{"formula": "CsSnIBr2", "sg": "P4/mmm", "case": "-1% uniaxial strain along [110]", "measured": "unstrained CsSnIBr2 (alloy, Pm-3m): band gap 1.62 eV (diffuse reflectance)", "xc": "B3LYP", "calculated Eg (direct) [eV]": 1.480}
{"formula": "W2MoO9", "sg": "P-3m1", "case": "+1.5% uniaxial strain along [0001]", "xc": "r²SCAN", "V/N [Å³/atom]": 14}
{"formula": "InGaPSb", "sg": "Pmn21", "xc": "SevenNet-0 (machine-learned potential)", "V/N [Å³/atom]": 28}
{"formula": "orthorhombic W3Re", "sg": "Immm", "case": "uniaxial strain ε = +1.6% along [010]", "xc": "PBEsol", "V/N [Å³/atom]": 16}